First-principles data

1. orthorhombic MgSiN2 (space group Pna21), neutral Si vacancy, 32-atom cell: DFT-PBE (remark: doubtful: the moment doesn't fit the electron count, so bands are partly filled on this k-mesh) calculated width of the largest electronic gap close to E_F 3.170 eV, calculated E_LUMO − E_HOMO 0.000 eV [expt.: undoped MgSiN2 (wurtzite-type superstructure, orthorhombic, Pna21): band gap 5.6 eV (powder, X-ray absorption and emission spectroscopy)]
2. AlBi₂O₆Sc (space group R3), neutral Sc_Bi (site 2 of 2), 30-atom simulation cell: RPBE calculated width of the largest electronic gap close to E_F 3.087 eV, calculated E_LUMO − E_HOMO 3.087 eV
3. Al₃Ga₂P₅ (space group Cm): r²SCAN0 calculated width of the largest electronic gap close to E_F 3.145 eV, calculated E_LUMO − E_HOMO 3.145 eV
4. ZrTi3O8 (space group P2/m): WC calculated width of the largest electronic gap close to E_F 1.907 eV, calculated E_LUMO − E_HOMO 1.907 eV
5. AlGa₃O₆ (space group R3), Sn_Ga (site 1 of 3), 1 of 12 replaced: DFT-PBEsol calculated width of the largest electronic gap close to E_F 2.793 eV, calculated E_LUMO − E_HOMO 0.000 eV [expt.: Al0.5Ga1.5O3 (alloy, monoclinic beta, C2/m): band gap 5.15 eV (film, XPS energy loss onset)]
6. C₆Cs₂IrLiN₆ (space group Fm3̄m), neutral V_N, 32-atom simulation cell: DFT-HSE06 (remark: doubtful: the cell's symmetry or starting geometry may have kept it from a lower structure) calculated width of the largest electronic gap close to E_F 1.541 eV, calculated E_LUMO − E_HOMO 1.541 eV
7. BAs (space group I-4m2), under -0.8% of biaxial strain in the (001) plane: r²SCAN+D3(BJ) calculated width of the largest electronic gap close to E_F 1.304 eV, calculated E_LUMO − E_HOMO 1.304 eV [expt.: unstrained BAs (F-43m): band gap 1.8 eV (approximate value)]
8. cristobalite-type AsBO₄ (space group I4̄): DFT (LDA) calculated width of the largest electronic gap close to E_F 4.558 eV, calculated E_LUMO − E_HOMO 4.558 eV
9. In₂Lu₃N₅ (space group C2/m), neutral V_N (site 1 of 3), 30-atom simulation cell: DFT-PBEsol calculated width of the largest electronic gap close to E_F 0.965 eV, calculated E_LUMO − E_HOMO 0.000 eV
10. CuH (space group P63mc), neutral Cu vacancy, 48-atom cell: vdW-DF2 calculated width of the largest electronic gap close to E_F 0.921 eV, calculated E_LUMO − E_HOMO 0.000 eV
11. S₃SeW₂ (space group R3m), Cl_S (site 1 of 3), 1 of 12 replaced: HSE03 calculated width of the largest electronic gap close to E_F 0.560 eV, calculated E_LUMO − E_HOMO 0.000 eV, net μ_spin per cell 1 μB, largest local spin magnetic moment μ_spin 0.266 μB
12. LaO₄Ta (space group Cmc2₁), neutral Hᵢ, 24-atom simulation cell: DFT-PBEsol calculated width of the largest electronic gap close to E_F 3.236 eV, calculated E_LUMO − E_HOMO 0.000 eV
13. CCaFKO₃ (space group P6̄m2), neutral V_O, 28-atom simulation cell: HSE06@PBE calculated width of the largest electronic gap close to E_F 4.644 eV, calculated E_LUMO − E_HOMO 4.644 eV
14. MgO₂Zn (space group Pmn2₁), +0.8% (001) biaxial strain ({0001} of the parent hexagonal lattice): DFT (LDA) calculated width of the largest electronic gap close to E_F 1.601 eV, calculated E_LUMO − E_HOMO 1.601 eV [expt.: Mg0.5Zn0.5O (alloy): band gap 4.5 eV (film, metastable solid solution)]
15. AlCdInO₄ (space group R3m): HSE06@PBE calculated width of the largest electronic gap close to E_F 2.577 eV, calculated E_LUMO − E_HOMO 2.577 eV
16. F₂I₂KY (space group R3m), Te_I (6-fold site), 1 of 8 replaced: r²SCAN+rVV10 (remark: doubtful: the moment doesn't fit the electron count, so bands are partly filled on this k-mesh) calculated width of the largest electronic gap close to E_F 1.256 eV, calculated E_LUMO − E_HOMO 0.000 eV